Calculated properties

[HSE06] PdTe in P42/mmc: calculated E_gap = 0.0 eV; vs experiment: PdTe (P63/mmc): band gap = 0 eV (a metal, no gap)
[G0W0 with spin-orbit coupling] M'-type lutetium orthotantalate: calculated E_gap = 6.3 eV
[r²SCAN] PrPdGa3 in I-4m2 (remark: 4f levels left out): calculated E_gap = 0.0 eV
[HSE06] Ca3IrO6 in R-3: calculated E_gap = 2.2 eV
[HSE06] Ca3Ac2Ge4 in P2_1/c: calculated E_gap = 0.4 eV
[r²SCAN] ZnTiF6 in R-3: calculated E_gap = 4.6 eV
[PBEsol] YCu2Ge2 in I4/mmm: calculated E_gap = 0.0 eV
[HSE06] Sr6HfO8 in Fm-3m: calculated E_gap = 5.1 eV
[HSE06] Rb2Te2 in Pbam: calculated E_gap = 1.6 eV
[HSE06] CuGaBr4 in P-42c: calculated E_gap = 3.3 eV
[r²SCAN] Cd4Ge2O7(O3) in Imm2: calculated E_gap = 1.2 eV
[HSE06] Sc2BiP in P6_3/mmc: calculated E_gap = 0.0 eV
[r2SCANh] La2ZnO4 in Cmce: calculated E_gap = 2.9 eV
[HSE06] ordered Ge0.5Si0.5O2 in P3_121: calculated E_gap = 6.5 eV
[HSE06] NaYMo2O8 in I-4: calculated E_gap = 4.7 eV
[HSE06] CaGeO3 wollastonite in P-1: calculated E_gap = 5.4 eV
[r2SCANh] NdTiTaO6 in Pna2_1 (remark: 4f levels left out): calculated E_gap = 4.5 eV
[HSE06] tin(IV) hydride in C2/c: calculated E_gap = 6.0 eV
[HSE06+D3] anticotunnite dicesium selenide: calculated E_gap = 3.0 eV
[HSE06+D3] beta-gallium monoselenide in P6_3/mmc: calculated E_gap = 1.8 eV; vs experiment: band gap = 2.0 eV
[r2SCAN+rVV10] ZrIr3Si2 in C2/m: calculated E_gap = 0.0 eV
[G0W0 with spin-orbit coupling] FeSi-type ruthenium monosilicide: calculated E_gap = 0.4 eV; vs experiment: band gap = 0.26 eV (electrical transport)
[r2SCANh] Er2Be2GeO7 in P-421m (remark: 4f levels left out): calculated E_gap = 6.2 eV
[HSE06+D3] InS in P63/mmc: calculated E_gap = 1.7 eV; vs experiment: InS (Pnnm): band gap = 1.9 eV (single crystal, 300 K, optical measurements)
[GW (G0W0@r2SCAN)] Al4CON2 in I-42m: calculated E_gap = 3.7 eV
[HSE06] SrBi4Ti4O15 in I4/mmm: calculated E_gap = 2.9 eV
[HSE06] Zn3BeTe4 in P-43m: calculated E_gap = 2.7 eV
[HSE06] GaAlTe3 in Cc: calculated E_gap = 1.4 eV
[HSE06] Al4SnO8 in C2/m: calculated E_gap = 5.5 eV
[r²SCAN] SrZrGe2O7 in C2: calculated E_gap = 4.7 eV
[HSE06] Zn2In2S5 in R3m: calculated E_gap = 0.8 eV; vs experiment: band gap = 2.65 eV (IIIa, 77 K, direct, E perpendicular to c, reflection)
[HSE06] Ba3W2O9 in R-3c: calculated E_gap = 5.0 eV